Calculated properties

## TaCr2 (Fd-3m), Re substituting for Ta, 1 in 8
DFT-r2SCAN results
lattice constant a: 6.867 Å
average distance from the dopant site to its 16 nearest neighbors: 2.867 Å
ΔV/V (per-atom volumes): -1.159 %

## Hf2Ge (P-62m)
DFT-r2SCAN results
lattice constant a: 7.335 Å
unit cell dimension c: 3.751 Å

## tetragonal TlInTe2, tin-on-indium substitution, 12.5% Sn doping
DFT-r2SCAN results
lattice constant a: 8.646 Å
unit cell dimension c: 7.308 Å
average distance from the dopant site to its 4 nearest neighbors: 2.916 Å
ΔV/V (per-atom volumes): 0.089 %

## Rb2KNiF6 (Fm-3m)
DFT-r2SCAN results
lattice constant a: 8.715 Å
experimental value: a = 8.73 Å (powder)

## Mo3SnS7Te (P3m1), vanadium-on-molybdenum substitution (site 1 of 3), on 1 of 9 sublattice sites
r²SCAN+rVV10 results
lattice constant a: 3.327 Å
unit cell dimension c: 24.83 Å
average distance from the dopant site to its 6 nearest neighbors: 2.390 Å
ΔV/V (per-atom volumes): -0.755 %

## Sr3CuSn3 (P-1)
DFT-r2SCAN results
lattice constant a: 4.866 Å
b-axis lattice constant: 6.363 Å
unit cell dimension c: 15.08 Å

## trirutile-type MgBi2O6, gold-on-bismuth substitution, on 1 of 8 sublattice sites
DFT-r2SCAN results
lattice constant a: 4.809 Å
unit cell dimension c: 9.730 Å
average distance from the dopant site to its 6 nearest neighbors: 2.017 Å
ΔV/V (per-atom volumes): -1.691 %

## CaAuAl2 (Cmcm), indium-on-aluminum substitution, on 1 of 16 sublattice sites
DFT-r2SCAN results
lattice constant a: 4.354 Å
b-axis lattice constant: 10.47 Å
unit cell dimension c: 7.120 Å
average distance from the dopant site to its 12 nearest neighbors: 3.120 Å
ΔV/V (per-atom volumes): 1.020 %

## ZrSnS3Se (C2/m), antimony-on-tin substitution (next to 4 S and 2 Se), on 1 of 4 sublattice sites
DFT-r2SCAN results
lattice constant a: 12.85 Å
b-axis lattice constant: 7.519 Å
unit cell dimension c: 7.407 Å
average distance from the dopant site to its 6 nearest neighbors: 2.658 Å
ΔV/V (per-atom volumes): 0.621 %

## InGa3PAs3 (P1), beryllium-on-gallium substitution (next to 3 As and 1 P), on 1 of 12 sublattice sites
DFT-r2SCAN results
lattice constant a: 4.009 Å
b-axis lattice constant: 6.967 Å
unit cell dimension c: 6.985 Å
average distance from the dopant site to its 4 nearest neighbors: 2.289 Å
ΔV/V (per-atom volumes): -1.803 %

## Bi2O2Te (I4/mmm), Co substituting for Bi, 1 in 10
DFT-PBEsol results
lattice constant a: 3.917 Å
unit cell dimension c: 12.80 Å
average distance from the dopant site to its 4 nearest neighbors: 1.996 Å
ΔV/V (per-atom volumes): -1.142 %

## Y3Ni2AuIn3 (P31m), scandium-on-yttrium substitution, on 1 of 9 sublattice sites
DFT-r2SCAN results
lattice constant a: 7.547 Å
unit cell dimension c: 3.805 Å
average distance from the dopant site to its 11 nearest neighbors: 3.067 Å
ΔV/V (per-atom volumes): -1.278 %

## Ca2GaAl2 (C2/m)
DFT-r2SCAN results
lattice constant a: 10.94 Å
b-axis lattice constant: 4.479 Å
unit cell dimension c: 11.09 Å
ρ: 2.807 g/cc
average nearest-neighbour interatomic distance: 2.853 Å
lattice angle β of the conventional cell: 117.4 degrees

## Ti3TaMo8 (Immm), lead-on-molybdenum substitution (next to 9 Mo, 2 Ta and 3 Ti), on 1 of 24 sublattice sites
DFT-r2SCAN results
lattice constant a: 4.477 Å
b-axis lattice constant: 8.930 Å
unit cell dimension c: 9.655 Å
average distance from the dopant site to its 14 nearest neighbors: 2.986 Å
ΔV/V (per-atom volumes): 1.436 %

## Pb7S3Se3Te (P1)
DFT-r2SCAN results
lattice constant a: 4.344 Å
b-axis lattice constant: 9.706 Å
unit cell dimension c: 10.63 Å

## Pt2PdSi4 (R-3m)
DFT-r2SCAN results
lattice constant a: 3.854 Å
unit cell dimension c: 25.98 Å

## RhCo8 (I4/mmm)
DFT-PBEsol results
lattice constant a: 7.455 Å
unit cell dimension c: 3.503 Å
ρ: 9.797 g/cc
average nearest-neighbour interatomic distance: 2.424 Å
mean bond length at the Co site for 12-fold coordination: 2.478 Å

## ZrCo2Zn (Fm-3m), aluminum-on-cobalt substitution, on 1 of 16 sublattice sites
DFT-r2SCAN results
lattice constant a: 6.013 Å
average distance from the dopant site to its 8 nearest neighbors: 2.661 Å
ΔV/V (per-atom volumes): 1.522 %

## gamma-InSe (R3m)
r²SCAN+D3(BJ) results
lattice constant a: 4.023 Å
unit cell dimension c: 25.31 Å
ρ: 5.442 g/cc
average nearest-neighbour interatomic distance: 2.645 Å
mean interlayer d-spacing: 8.438 Å
experimental value: a = 4, c = 24.946 Å (γ-3R, single crystal), density = 5.53 g/cm³ (rhombohedral)

## NbRu2Pt (P4/mmm), molybdenum-on-niobium substitution, on 1 of 8 sublattice sites
DFT-r2SCAN results
lattice constant a: 3.917 Å
unit cell dimension c: 3.835 Å
average distance from the dopant site to its 12 nearest neighbors: 2.724 Å
ΔV/V (per-atom volumes): -0.382 %

## SrZrPdTe3 (P2_1/m), tin-on-palladium substitution, on 1 of 4 sublattice sites
DFT-r2SCAN results
lattice constant a: 8.576 Å
b-axis lattice constant: 4.184 Å
unit cell dimension c: 10.24 Å
average distance from the dopant site to its 8 nearest neighbors: 3.054 Å
ΔV/V (per-atom volumes): 1.367 %

## AgTl3Te2 (P21/c)
DFT-r2SCAN results
lattice constant a: 11.22 Å
b-axis lattice constant: 7.653 Å
unit cell dimension c: 9.910 Å

## SnGe (P-4m2), phosphorus-on-germanium substitution (next to 2 Ge and 2 Sn), on 1 of 16 sublattice sites
DFT-r2SCAN results
lattice constant a: 4.343 Å
unit cell dimension c: 12.23 Å
average distance from the dopant site to its 4 nearest neighbors: 2.565 Å
ΔV/V (per-atom volumes): -0.057 %

## Ca2HfPbO6 (P2_1/c), chlorine-on-oxygen substitution (site 1 of 3), on 1 of 24 sublattice sites
DFT-r2SCAN results
lattice constant a: 5.681 Å
b-axis lattice constant: 5.912 Å
unit cell dimension c: 9.895 Å
average distance from the dopant site to its 3 nearest neighbors: 2.558 Å
ΔV/V (per-atom volumes): 3.847 %